triclinic Ru3As7P5 in P1 (+3% uniaxial strain along [010]) was studied in r²SCAN, where its atomic volume equals 17.9 Å³ per atom.
RhPt2Sn2 in P-3m1 was studied in SevenNet-l3i5 (machine-learned potential) (remark: doubtful: the cell is unstable against strain in DFT), where its elastic constant C11 equals 142.4 GPa, its elastic constant C12 equals 150.9 GPa, its elastic constant C13 equals 100.3 GPa, its elastic constant C33 equals 224.8 GPa and its elastic constant C44 equals 20.13 GPa.
Within PET-OMat-S (machine-learned potential), monoclinic Ir5RhSi4 in C2/m (+3.6% biaxial strain in the (001) plane) is found to have an atomic volume of 15.2 Å³ per atom.
monoclinic Ge2TeS2Se in Cm was studied in PET-OMAD-S+D3(BJ) (machine-learned potential) (remark: doubtful: it relaxed to a cell whose proportions differ from the given one's by over 8%), where its max. Γ phonon freq. (computed cell) equals 403.2 cm⁻¹.
Within optB88-vdW, tetragonal YCrSi in P4/nmm (remark: not the ground state; doubtful) is found to have an atomic volume of 18.0 Å³ per atom.
Within HSE, trigonal Ir2Cd3 in P-3m1 is found to have an elastic constant C33 of 280.9 GPa, an elastic constant C44 of 33.08 GPa, a Poisson's ratio (Hill) of 0.363, a polycrystalline longitudinal sound velocity of 3.757 km/s, a polycrystalline transverse sound velocity of 1.743 km/s and a Debye temperature ΘD from the average sound velocity of 217.9 K.
Within r²SCAN, tetragonal Y3Ga in P4/mmm is found to have an atomic volume of 28.4 Å³ per atom.
Within v2-sregTM, rhombohedral ZnIn2SnO6 in R3 (-1.2% uniaxial strain along [0001]) is found to have a calculated minimum direct band gap of 1.584 eV.
Pb2ZnSeS2 in C2/c (on the lattice of Pb2SnSeS2) was studied in MACE-MPA-0 (machine-learned potential), where its lowest zone-center optical phonon frequency (negative if imaginary) equals -144.4 cm⁻¹.
Within GW (G0W0 from PBEsol), orthorhombic distrontium titanate (Sr2TiO4) in Pbam is found to have a calculated minimum direct band gap of 4.504 eV.
cubic TiMo in Fd-3m was studied in HSE, where its atomic volume equals 15.7 Å³ per atom.
As measured, Lu2Si2O7 (C2/m) at ambient pressure has an optical gap of 7.15 eV (10 K, exciton peak in synchrotron VUV luminescence excitation). β-lutetium disilicate (at 12 GPa) was studied in HSE, where its calculated minimum direct band gap equals 6.710 eV.
trigonal CaNi2InZn2 in P-3m1 was studied in vdW-DF2, where its density of states within about 0.2 eV of the Fermi energy equals 0.521 states/eV per atom, its polycrystalline shear modulus in the Voigt-Reuss-Hill approximation equals 17.91 GPa, its modulus of elasticity (Hill average) equals 48.27 GPa, its elastic constant C11 equals 97.54 GPa, its elastic constant C12 equals 61.69 GPa and its elastic constant C13 equals 40.29 GPa.
tetragonal FrNa2AsO4 in I-42m was studied in GGA-PBEsol, where its elastic constant C33 equals 57.46 GPa, its elastic constant C44 equals 15.08 GPa, its Poisson's ratio (Hill) equals 0.310, its polycrystalline longitudinal sound velocity equals 3.732 km/s, its polycrystalline transverse sound velocity equals 1.956 km/s and its Debye temperature ΘD from the average sound velocity equals 252.4 K.
Experiment gives MnPd (P4/mmm) a volume of 14.84 Å³/atom (diffraction). Within HISS, L10 MnPd in P4/mmm (remark: not the ground state) is found to have an atomic volume of 15.8 Å³ per atom.
Within HSE, ZnSb2 in Pna21 is found to have an atomic volume of 31.5 Å³ per atom.